Ag2MgSiS2Se2 (C2) was studied in PET-MAD-S 1.6 (machine-learned potential), where its mean atomic volume equals 23.3 Å3/atom.
Pb5S2Se2Te (Immm, #71) was studied in GAM, where its mean atomic volume equals 32.3 Å3/atom.
PbSnSeTe (Amm2) was studied in DFT-LDA, where its mean atomic volume equals 28.8 Å3/atom.
Within SevenNet-0 (machine-learned potential), LuAuOS (Cmme) is found to have a mean atomic volume of 17.1 Å3/atom.
Within DFT (PBEsol), PuRu (Pm-3m) (+1.6% uniaxial strain along [110]) (remark: doubtful) is found to have a mean atomic volume of 18.3 Å3/atom. When unstrained PuRu (Pm-3m) is measured, the volume is 19.03 Å³/atom (diffraction).
H4SrTi (R-3m, #166) (at a pressure of 2 GPa) was studied in WC, where its mean atomic volume equals 10.1 Å3/atom.
Within DFT (PBEsol), Al6MoNb (P4/mmm, #123) is found to have a mean atomic volume of 15.2 Å3/atom.
Within DFT (r2SCAN), Al3CeFe2 (P6/mmm, #191) (remark: doubtful) is found to have a mean atomic volume of 17.0 Å3/atom.
Ni2Si3SnSr2 (Cm, #8) (under uniaxial strain of -0.75% in the [100] direction) was studied in MACE-MPA-0 (machine-learned potential), where its mean atomic volume equals 20.0 Å3/atom.
Within EAM (force field), Ag15Pt (P-6m2, #187) is found to have a mean atomic volume of 16.9 Å3/atom.
Au2CdSiS4 (Pmn21) was studied in DFT (PBEsol), where its mean atomic volume equals 21.5 Å3/atom.
AgMgRbTe2 (I-4m2, #119) was studied in AM05, where its mean atomic volume equals 31.7 Å3/atom.